Simulation summary

Ti3MoIr2 [Cmmm, orthorhombic] by PET-MAD-S 1.6 (machine-learned potential) -> volume 15 Å³/atom
alpha-Ga2O3 [R-3c, rhombohedral] by r2SCAN meta-GGA -> volume 10 Å³/atom [expt.: Ga2O3 (C2/m): volume = 10.44 Å³/atom (273 K, diffraction)]
Y3RuAl3Sn2 [P-62m] by r2SCAN meta-GGA -> volume 22 Å³/atom
Mo2CoRh3Cu2 [C222, orthorhombic] by SevenNet-l3i5 (machine-learned potential) -> volume 13 Å³/atom
PbIn2O4 [Fd-3m, cubic] by DFT (PBEsol) -> volume 15 Å³/atom
MgCd5Te6 [Cm] by DFT (PBEsol) -> volume 34 Å³/atom
NiCu6 [P-1, triclinic] by GFN1-xTB (tight binding) -> volume 14 Å³/atom
Zr3Ti2Al3 [C2, monoclinic] by MACE-MPA-0 (machine-learned potential) -> volume 19 Å³/atom
CaGa2Al2 [P4/nmm, tetragonal] by DFT (PBEsol) -> volume 20 Å³/atom [expt.: CaGa2Al2 (I4/mmm): volume = 20.16 Å³/atom (diffraction)]
YSc5Ni2Zn4 [C2/m] by MACE-MPA-0 (machine-learned potential) -> volume 18 Å³/atom
RbTe [P-62m, hexagonal] by vdW-DF2 -> volume 51 Å³/atom
FrNa2LiCu2P2 [C2/m] by DFT (PBEsol) -> volume 24 Å³/atom
BeHgZn2S4 [R3m] by HSE06 hybrid DFT -> volume 20 Å³/atom
Zr4PtIn3 [P4/mmm] by SevenNet-l3i5 (machine-learned potential) -> volume 21 Å³/atom
Hf4Mn2Ir4NiPtAl4 [I-42m, tetragonal] by DFT (PBEsol) -> volume 15 Å³/atom
Sc2Ni3Ge [P6_3/mmc, hexagonal] by PET-OMat-S (machine-learned potential) -> volume 14 Å³/atom
BaSr3Bi2S [I4mm] by PET-OMat-S (machine-learned potential) -> volume 40 Å³/atom
Zr8Au [I4/mmm, tetragonal] by MACE-MPA-0 (machine-learned potential) (remark: doubtful: it relaxed to a cell whose proportions differ from the given one's by over 8%) -> volume 22 Å³/atom
CoNi2InSb [P-6m2, hexagonal] by SevenNet-0 (machine-learned potential) -> volume 16 Å³/atom
Hf2TaIr [P4/mmm] by SevenNet-l3i5 (machine-learned potential) (remark: doubtful: it relaxed to a cell whose proportions differ from the given one's by over 8%) -> volume 19 Å³/atom
Y5ScAl4 [P4/mmm, tetragonal] by DFT (PBEsol) -> volume 24 Å³/atom
Pb2VO4 [I4/mmm, tetragonal] by r2SCAN meta-GGA -> volume 14 Å³/atom
In4AlN2As3 [R3m] by PET-OMat-S (machine-learned potential) -> volume 22 Å³/atom
Ag2Pd3 [Fmmm, orthorhombic] by SevenNet-0 (machine-learned potential) -> volume 16 Å³/atom
La2Pd2Pt2AgGa3 [I212121] by PET-OMat-S (machine-learned potential) -> volume 20 Å³/atom
wurtzite InAs [P63mc] by DFT-LDA -> volume 27 Å³/atom [expt.: InAs (F-43m): volume = 27.79 Å³/atom (diffraction)]
Cu3Au-type PtCu3 by MEAM (force field) -> volume 13 Å³/atom
LaYRu2Pb2Si2 [P-1, triclinic] by PET-OMat-S (machine-learned potential) -> volume 22 Å³/atom
LiNd2O3H [Immm, orthorhombic] by r2SCAN meta-GGA -> volume 11 Å³/atom
ordered Ta0.75Nb0.25NO [C2, monoclinic] by DFT (PBEsol) -> volume 13 Å³/atom
Ba2HgSb2 [Cmc21] by DFT (PBEsol) -> volume 36 Å³/atom
Co4BC [Fdd2, orthorhombic] by DFT (PBEsol) -> volume 9 Å³/atom